{"formula": "Ni₂Th₃N₅", "sg": "No. 71", "xc": "r2SCAN", "net moment [μB/atom]": 0.00}
{"formula": "NbRuB", "sg": "Pmma", "case": "(201) surface", "xc": "r2SCAN", "work function [eV]": 4.46}
{"formula": "KSrFe₄As₄", "sg": "No. 123", "xc": "r2SCAN", "net moment [μB/atom]": 0.00}
{"formula": "LiBaPO4", "sg": "P63", "case": "(10-10) surface", "xc": "r2SCAN", "surface energy [J/m2]": 0.78}
{"formula": "NaSn₂O₂F₅", "sg": "No. 12", "xc": "r²SCAN+rVV10", "energy of formation [eV/atom]": -2.50}
{"formula": "Pb₇HgI₁₆", "sg": "No. 12", "xc": "rev-vdW-DF2", "volume [Å³/atom]": 41.9}
{"formula": "In2O3: In2O3 with 3 O removed, in charge state +2, structure 8f586b", "xc": "Our DFT code (PBEsol)", "energy from the start [eV]": -0.02}
{"formula": "RbBa₂NbO₅", "sg": "No. 140", "xc": "r2SCAN", "volume [Å³/atom]": 19.1}
{"formula": "Pd(100)|NiO|MgO at +1% strain", "xc": "VASP (PBE+U)", "work function [eV]": 3.22, "ordering energy [meV]": 36.7, "film's stress [N/m]": -7.63, "work of separation [J/m²]": 0.779}
{"formula": "TbRhTl", "sg": "No. 189", "xc": "r2SCAN", "remark": "4f moments left out", "net moment [μB/atom]": 0.00}
{"formula": "lanthanum dialuminide", "sg": "No. 191", "xc": "r2SCAN", "net moment [μB/atom]": 0.00}
{"formula": "Si: silicon with 2 C, 1 N and 1 H added, and 1 Si removed, structure af9955", "xc": "Our DFT code (PBEsol)", "energy from the start [eV]": -2.35}
{"formula": "Sc₃Ni₄", "sg": "No. 139", "xc": "a learned potential, on a structure that the potential relaxed and DFT didn't", "volume by a learned potential, on a structure that it relaxed and DFT didn't [Å³ per atom]": 14.86, "formation energy by a learned potential, on a structure that it relaxed and DFT didn't [eV per atom]": -0.431, "energy above rivals by a learned potential, on a structure that it relaxed and DFT didn't [meV per atom]": 83}
{"formula": "LiW₂P₃ (0001)", "sg": "No. 194", "xc": "PBE", "work function [eV]": 2.81}
{"formula": "Li2ZnGeS4", "sg": "Pc", "xc": "r2SCAN", "net moment [μB/atom]": 0.00}
{"formula": "RuRh₅AsP₂", "sg": "No. 44", "xc": "r2SCAN", "volume [Å³/atom]": 14.4}
{"formula": "HfZr₂ (401)", "sg": "No. 12", "xc": "r2SCAN", "surface energy [J/m2]": 1.92}
{"formula": "eulytine (bismuth orthosilicate)", "case": "neutral O vacancy (VO)", "xc": "r2SCAN", "change of the net moment by a vacancy [μB]": 0.00}
{"formula": "LiPd₂Pb (110)", "sg": "No. 225", "xc": "r2SCAN", "work function [eV]": 4.03}
{"formula": "LiNiIn₂", "sg": "No. 225", "xc": "r²SCAN+rVV10", "energy of formation [eV/atom]": -0.27}
{"formula": "Ba₂ZnAsN (101̄)", "sg": "No. 11", "xc": "HSE06, with the vacuum from r²SCAN+rVV10", "ionisation energy by HSE06 [eV]": 2.25, "electron affinity by HSE06 [eV]": 0.92}
{"formula": "Pb₂SeCl₂", "sg": "No. 164", "case": "interstitial H atom (Hᵢ)", "xc": "r²SCAN+rVV10, against HSE06's band edges", "defect's deepest level, from the nearer band edge [eV]": 0.70, "defect's donor level, below the conduction-band bottom [eV]": 0.70, "defect's acceptor level, above the valence-band top [eV]": 1.49}
{"formula": "Ti₅Rh₄Bi₂", "sg": "No. 139", "xc": "r²SCAN+rVV10", "largest atomic moment [μB]": 0.55, "magnetisation [T]": 0.00, "size of the spin polarisation at Fermi level [%]": 0.0, "lead of parallel spins over the best other order [meV per magnetic atom]": -1}
{"formula": "V₃B₂", "sg": "No. 127", "xc": "r2SCAN", "net moment [μB/atom]": 0.00}
{"formula": "Pd₃BiH", "sg": "No. 221", "xc": "r²SCAN+rVV10", "density [g/cm³]": 12.41, "energy above competing phases [meV/atom]": 35, "cohesive energy [eV/atom]": 3.82, "states at Fermi level [per eV per atom]": 0.60}
{"formula": "CsCl-type rhodium aluminide (211)", "xc": "r2SCAN", "work function [eV]": 4.43}
{"formula": "Be-doped GaSb (10^15.8 cm⁻³) grown at 550 °C with an anion share of 1", "xc": "VASP (PBEsol with hybrid band edges)", "log10 of the holes per cm³": 17.38, "log10 of the compensating charge per cm³": 14.66, "supersaturation [eV]": -1.08}
{"formula": "CaYGe3", "sg": "Immm", "xc": "r2SCAN", "volume [Å³/atom]": 22.6}
{"formula": "IF5", "sg": "Cm", "xc": "r²SCAN, averaged at 300 K", "mean hole mass [mₑ]": 10.99}
{"formula": "3C-SiC:OV⁰ at ε = (+1.5, −0.5, 0)%", "xc": "ΔSCF r²SCAN", "zero-phonon line [eV]": 1.082}
{"formula": "rock-salt silver(I) bromide", "sg": "No. 225", "xc": "r2SCAN", "volume [Å³/atom]": 24.2, "measured": "volume = 24.07 Å³/atom (diffraction)"}
{"formula": "delafossite silver cobaltite", "sg": "No. 166", "xc": "r²SCAN+rVV10", "density [g/cm³]": 7.67, "energy above competing phases [meV/atom]": -106, "cohesive energy [eV/atom]": 4.50}